- K1 O3 Ta1 (Pm-3m, #221), +1% biaxial strain in the (001) plane: DFT-PBE lowest zone-centre optic mode frequency (negative when imaginary) -152.6 cm-1
- Al1 Ni3 Zn2 (P4/mmm, #123): DFT-PBE E$_{form}$ -0.4 eV atom⁻¹
- Ag1 O2 Y1 (P-6m2, #187), started as P3m1: DFT-PBE mean atomic volume 16 Å³ per atom
- Mn2PtNi5 (Pmmm), +2% uniaxial strain along [100]: WC magnetic moment per atom 1.1 μ_B/atom
- Ca3 Mn1 O9 Os2 (Cmcm, #63): PBE+U E$_{form}$ -2.3 eV atom⁻¹
- fcc Ir (Fm-3m), at 8 GPa: GFN1-xTB (tight binding) mean atomic volume 15 Å³ per atom; vs measured: Ir (Fm-3m) at ambient pressure: volume 14.15 Å³/atom (diffraction)
- Ni1 O1 (R-3m, #166): SCAN magnetic moment per atom 0.0 μ_B/atom
- LaCr2BO6 (R32): MACE-MPA-0 (machine-learned potential) (remark: not the ground state) G$_{Hill}$ 49.46 GPa, Young's modulus (Voigt–Reuss–Hill average) 133.7 GPa, elastic modulus C$_{11}$ 263.2 GPa, elastic modulus C$_{12}$ 145.7 GPa, elastic modulus C$_{13}$ 82.70 GPa, elastic modulus C$_{33}$ 220.2 GPa